Calculated properties

Ag2HgSiSe3S [Cm] by HSE06 hybrid DFT → calculated minimum direct energy gap 1.28 eV, calculated Eg^SOC 1.20 eV
CaTa2S4 [Pnnm] by HSE06 hybrid DFT → calculated minimum direct energy gap 1.54 eV
Be2Si3CN4 [I-4m2] by HSE06 hybrid DFT → calculated minimum direct energy gap 3.63 eV, crystallographic density Dx 3.28 g/cm^3, E_compound − E_competing phases 40 meV atom⁻¹
RuSi2 [Cmce] by r2SCAN meta-GGA → calculated minimum direct energy gap 0.78 eV
LiSiC2 [I-4m2] by HSE06 hybrid DFT → calculated minimum direct energy gap 2.89 eV
sodium metaniobate [P-31c] by r2SCANh → calculated minimum direct energy gap 5.14 eV, calculated Eg^SOC 5.07 eV, crystallographic density Dx 4.20 g/cm^3, E_compound − E_competing phases 45 meV atom⁻¹; vs experiment: NaNbO3 (Pbcm): smallest direct gap = 4.45 eV (295 K, spectroscopic ellipsometry), band gap = 3.4 eV (approximate typical value); NaNbO3 (lueshite, Pbcm): density = 4.44 g/cm³
ZnIrSbS2 [Pca21] by HSE06 hybrid DFT → calculated minimum direct energy gap 2.49 eV
HgAsO3 [P-31m] by r2SCAN+rVV10 → calculated minimum direct energy gap 2.15 eV
K6NaGeVO8 [P21] by HSE06 hybrid DFT → calculated minimum direct energy gap 4.63 eV, crystallographic density Dx 2.68 g/cm^3, E_compound − E_competing phases 31 meV atom⁻¹
Mn3ScO6 [Ibca] by HSE06 hybrid DFT → calculated minimum direct energy gap 2.68 eV
Ba3ZrSnO6 [R-3c] by HSE06 hybrid DFT → calculated minimum direct energy gap 2.22 eV, calculated Eg^SOC 2.18 eV
ZnIn2O2F4 [P42/mnm] by HSE06 hybrid DFT → calculated minimum direct energy gap 3.63 eV
rhodium diphosphide [Pbca] by HSE06 hybrid DFT → calculated minimum direct energy gap 1.03 eV
NaCa4AlAs4 [Cm] by HSE06 hybrid DFT → calculated minimum direct energy gap 1.58 eV, crystallographic density Dx 3.19 g/cm^3, E_compound − E_competing phases 99 meV atom⁻¹
LuBi3O6 [P31c] by HSE06 hybrid DFT → calculated minimum direct energy gap 2.70 eV
Mg3Si(BO3)2(CO3)2 [R-3] by HSE06 hybrid DFT → calculated minimum direct energy gap 7.18 eV